Simulation summary

compound  space group  case  functional  result  measured
cubic Mg2Sn  -  at 0.5 GPa  PBEsol  electronic density of states near the Fermi level (within about 0.2 eV) 0.078 states/eV per atom; polycrystalline shear modulus in the Voigt-Reuss-Hill approximation 29.32 GPa; polycrystalline Young's modulus (Hill) 72.58 GPa; C11 79.45 GPa; C12 29.42 GPa; C44 32.60 GPa  Mg2Sn (Fm-3m) at ambient pressure: shear modulus 34.2 GPa (single crystal, isotropic average of measured single-crystal elastic constants), C11 82.4 GPa (sound velocities), C12 20.8 GPa, C44 36.6 GPa (sound velocities)
TiTaC2  No. 141  -  r2SCAN  electronic density of states near the Fermi level (within about 0.2 eV) 0.275 states/eV per atom  -
InAuPdSn  No. 156  -  PBEsol  electronic density of states near the Fermi level (within about 0.2 eV) 0.482 states/eV per atom; average Fermi velocity 8.258 10⁵ m/s; polycrystalline shear modulus in the Voigt-Reuss-Hill approximation 23.02 GPa; polycrystalline Young's modulus (Hill) 64.39 GPa; C11 118.2 GPa; C12 100.7 GPa  -
rock-salt ScP  Fm-3m  -  r2SCAN  electronic density of states near the Fermi level (within about 0.2 eV) 0.104 states/eV per atom; polycrystalline shear modulus in the Voigt-Reuss-Hill approximation 70.08 GPa; polycrystalline Young's modulus (Hill) 171.2 GPa; C11 227.9 GPa; C12 39.79 GPa; C44 57.47 GPa  -